When Ir3Rh2Cu2 (Imm2, No. 44) is calculated with DFT-r2SCAN, the density of states within about 0.4 eV of the Fermi energy is 1.037 states/eV per atom. When In_i[0] in BaMg4In8 (C2/m, No. 12) (26-atom supercell, referenced to the pure elements) is calculated with PET-OMAD-S (machine-learned potential) (remark: doubtful), the E_form is 1.34 eV. We ran PET-OMAD-S (machine-learned potential) on Cs2CaCd2S4 (C2/m) and found that its lowest optical-branch frequency at the BZ center (negative for an imaginary mode) is 41.86 cm-1. When Ga substituting for Si in Cu2FeSiS4 (Pmn21) (1 in 4) is calculated with DFT-PBEsol (remark: doubtful: the moment doesn't fit the electron count, so bands are partly filled on this k-mesh), the net magnetic moment of the simulation cell (spin only) is 16.78 Bohr magnetons and the largest on-site spin moment is 3.092 Bohr magnetons. When the (001) surface of VSn (I4/mmm, No. 139) (7.4 Å thick film) is calculated with rSCAN (remark: doubtful: it includes the strain energy of another functional's geometry), the surface formation energy is 0.67 J/m^2. We ran HISS on Sr-åkermanite (strontium magnesium disilicate) and found that its calculated widest band gap in the vicinity of the Fermi level is 7.301 eV and its calculated energy gap between occupied and unoccupied states is 7.301 eV. Experimentally, Sr2MgSi2O7 (P-421m) has an optical gap of 7.29 eV (powder, 10 K, host exciton peak in synchrotron VUV excitation spectrum). We ran DFT-r2SCAN on CaPtSb (Pnma, No. 62) and found that its density of states within about 0.4 eV of the Fermi energy is 0.367 states/eV per atom. When InGa4Al (C2/m, No. 12) is calculated with WC (remark: doubtful: it includes the strain energy of another functional's geometry), the enthalpy of formation is 0.05 eV atom⁻¹. When the (100) surface of BaSrBiF2 (I4mm, No. 107) (4.1 Å thick film) is calculated with DFT-HSE06 (remark: doubtful), the density of states within about 0.2 eV of the Fermi energy is 0.241 states/eV per atom. When a (100) film of Zr2Sn (about 8 Å thick, with Ge for the outermost Sn) is calculated with WC, the density of states within about 0.2 eV of the Fermi energy is 1.166 states/eV per atom. We ran DFT-PBEsol on Zr5S8 (R-3m, No. 166) (remark: doubtful) and found that its density of states within about 0.4 eV of the Fermi energy is 0.417 states/eV per atom. When Ca_Y[0] in Ba2CaYTe4 (P2/m, No. 10) (simulation box of 32 atoms) is calculated with DFT-r2SCAN, the density of states within about 0.4 eV of the Fermi energy is 0.275 states/eV per atom. We ran DFT-HSE06 on Ag_Cu in ordered CuIn0.5Al0.5Te2 (I-42m, No. 121) (6.25% Ag-doped) and found that its length of lattice vector a is 6.153 Å, its c-axis length is 12.36 Å, its average nearest-neighbor distance at the 4-coordinate dopant site is 2.760 Å and its volumetric strain based on volume per atom is 0.686 %. When the (001) surface of Ni5GeAs2 (Immm, No. 71) (11.2 Å thick film) is calculated with DFT (LDA), the calculated energy gap is 0.00 eV. When Pb_In (site 2 of 4) in AuInSn (Cm, No. 8) (1 of 12 replaced) is calculated with DFT (LDA), the density of states within about 0.4 eV of the Fermi energy is 0.372 states/eV per atom. We ran DFT-r2SCAN on LiAuP2 (C2/m, No. 12) and found that its minimum nearest-neighbour distance is 2.229 Å. When FeCoNi3 (Cm) is calculated with MEAM (force field), the V/N is 11.2 Å³/atom. When NiIn2Te4 (I-4, No. 82) is calculated with EV93, the density of states within about 0.4 eV of the Fermi energy is 0.787 states/eV per atom. When V3TeSe (Cmcm, No. 63) is calculated with rev-vdW-DF2 (remark: doubtful: it relaxed to a cell whose proportions differ from the given one's by over 8%), the V/N is 18.1 Å³/atom. When Zn_Ni in ZrNi2Si2 (I4/mmm, No. 139) (1 of 10 replaced) is calculated with DFT-PBEsol, the energy of substitution is 1.18 eV. We ran DFT-PBEsol on the (10-10) surface of Sc3ZnAl3Ge2 (P-62m, No. 189) (17.6 Å thick film) and found that its density of states within about 0.2 eV of the Fermi energy is 0.465 states/eV per atom. We ran DFT-PBEsol on TiCoSi (Pnma, No. 62) and found that its enthalpy of formation is -0.89 eV atom⁻¹. When Ag substituting for Ti in TiTaAl4 (Cmcm) (1 in 6) is calculated with DFT-PBEsol, the density of states within about 0.4 eV of the Fermi energy is 0.436 states/eV per atom. We ran DFT-PBEsol on Cd_Cu in Ag3CuF8 (R-3m, No. 166) (1 of 4 replaced) (remark: doubtful) and found that its energy of substitution is -1.31 eV.